First-principles data

According to r2SCAN, Sc2Cd2InGaC4 (#121) has a mean atomic volume of 16.3 Å^3/atom.

At the PBEsol level, ZrTiO4 (C2/m) shows a mean atomic volume of 13.3 Å^3/atom.

According to PBEsol, Ac2O2BrCl (P4mm) has a mean atomic volume of 21.7 Å^3/atom.

At the MACE-MPA-0 (machine-learned potential) level, the sodium bismuth oxide NaBiO2 (#141) shows a mean atomic volume of 15.3 Å^3/atom. In experiments on NaBiO2 (C2/c), the volume is 15.60 Å³/atom (diffraction).

At the PET-OMat-S (machine-learned potential) level, Li2Ga2Te3Se (#42) shows a mean atomic volume of 28.6 Å^3/atom.

According to r2SCAN, the Au-Pd-Zn compound AuPdZn2 (#225) has a mean atomic volume of 14.7 Å^3/atom.

At the PET-OMat-S (machine-learned potential) level, NaCl-type lithium hydride shows a mean atomic volume of 8.0 Å^3/atom. In experiments on it, the volume is 8.45 Å³/atom (diffraction).

At the EAM (force field) level, hcp titanium shows a mean atomic volume of 17.9 Å^3/atom. When Ti (P63/mmc) is measured, the volume is 17.64 Å³/atom (diffraction).

According to PBE, the titanium cobalt nickel silicide Ti3Co2NiSi3 (#38) has a mean atomic volume of 13.1 Å^3/atom.

According to PBEsol, the gallium aluminum oxide GaAlO3 (#148) has a mean atomic volume of 9.1 Å^3/atom.

At the PET-OMAD-S (machine-learned potential) level, the Ti-Ru-Ag-Al compound TiRuAgAl (#216) shows a mean atomic volume of 14.7 Å^3/atom.

At the PBE level, the indium gallium arsenide InGa2As3 (#44) shows a mean atomic volume of 25.9 Å^3/atom.